{"formula": "Pb₃SSe₂", "sg": "C2/c, #15", "xc": "SevenNet-l3i5 (machine-learned potential)", "volume per atom [Å³ per atom]": 29.1}
{"formula": "titanium dichloride", "sg": "R3m, #160", "xc": "r2SCAN+rVV10", "volume per atom [Å³ per atom]": 19.1}
{"formula": "Hf₂ZrCo₄Si₄", "sg": "Immm, #71", "xc": "r2SCAN", "volume per atom [Å³ per atom]": 13.7}
{"formula": "K₂AgVS₄", "sg": "Fddd, #70", "xc": "r2SCAN", "volume per atom [Å³ per atom]": 26.3, "measured": "volume 26.18 Å³/atom (diffraction)"}
{"formula": "Co₂Cu₂Al", "sg": "I4/mmm, #139", "xc": "EAM (force field)", "volume per atom [Å³ per atom]": 12.4}
{"formula": "RbGeSbBr₆", "sg": "P312, #149", "xc": "PBEsol", "volume per atom [Å³ per atom]": 37.5}
{"formula": "CaEuFe₄Si₄", "sg": "Cmmm, #65", "xc": "HSE06", "remark": "doubtful", "volume per atom [Å³ per atom]": 17.1}
{"formula": "Mo₂V₃Co", "sg": "R-3m, #166", "xc": "AM05", "volume per atom [Å³ per atom]": 13.3}
{"formula": "Hf3ZrMo2Ge4", "sg": "Amm2", "xc": "PBEsol", "volume per atom [Å³ per atom]": 17.2}
{"formula": "MnVSn2Se8", "sg": "P-1", "xc": "rVV10", "remark": "not the ground state; doubtful: it relaxed to a cell whose proportions differ from the given one's by over 8%", "volume per atom [Å³ per atom]": 24.0}
{"formula": "Sn3Si2", "sg": "Imm2", "xc": "r2SCAN", "volume per atom [Å³ per atom]": 28.6}
{"formula": "RuRh₂Pd", "sg": "P4/mmm, #123", "xc": "r2SCAN", "volume per atom [Å³ per atom]": 14.0}